α-cobalt metal (P6_3/mmc), +1% (0001) biaxial strain by PBEsol -> lattice constant a 2.479 Å, lattice constant c 3.939 Å, density 9.336 g/cm³, mean distance to the nearest neighbour 2.435 Å, shortest distance from Co to its first shell of neighbours 2.435 Å, longest distance from Co to its first shell of neighbours 2.479 Å; vs experiment: unstrained Co (P63/mmc): a = 2.507, c = 4.069 Å (X-ray diffraction); unstrained Co (ε, hexagonal, P63/mmc): density = 8.85 g/cm³
FeCo2Cu (P4/mmm) by EAM (force field) (remark: without LO-TO splitting) -> top optical phonon 299 cm-1
SrFeCO2 (P4/mmm), under uniaxial strain of -3% in the [001] direction by PBEsol -> lattice constant a 4.010 Å, lattice constant c 3.508 Å, density 5.519 g/cm³, mean distance to the nearest neighbour 2.036 Å, shortest distance from O to its first shell of neighbours 2.005 Å, longest distance from O to its first shell of neighbours 2.005 Å
L11 NiCu (R-3m), +1% biaxial strain in the (0001) plane by LDA -> calculated band gap 0.00 eV
Sr2ZrHfO6 (I4/m) by r2SCAN (remark: doubtful: it includes the strain energy of another functional's geometry) -> energy of formation -3.69 eV/atom
SnGe2Si2 (Cm), +1% biaxial strain in the (001) plane by r2SCAN -> volume 24.1 Å³/atom
14H-carborundum, under uniaxial strain of +1.6% in the [1-100] direction by r2SCAN -> energy relative to the unstrained cell 3.973 meV/atom, uniaxial stress, positive in tension 7.803 GPa
GaAlAsSb (R3m), -1% (0001) biaxial strain by PET-OMat-S (machine-learned potential) -> energy relative to the unstrained cell 1.922 meV/atom, mean in-plane stress, positive in tension -1.156 GPa
Au2MgSnTe4 (I-42m), P = 1 GPa by PBEsol -> lattice constant a 6.361 Å, lattice constant c 12.51 Å, density 6.872 g/cm³, mean distance to the nearest neighbour 2.714 Å, mean distance from the Mg site to its 4 nearest neighbours 2.794 Å
tapiolite-(Mn) (manganese(II) tantalate) by PBE -> largest spin moment on one atom 4.761 μB
Zr2CoAuIn (Cmmm) by MACE-MPA-0 (machine-learned potential) -> energy of formation -0.49 eV/atom
HfNb3Si3Ge (Pm), under uniaxial strain of +1% in the [010] direction by PBE -> lattice constant a 5.118 Å, lattice constant b 3.814 Å, lattice constant c 6.681 Å, density 7.820 g/cm³, mean distance to the nearest neighbour 2.556 Å, shortest distance from Ge to its first shell of neighbours 2.546 Å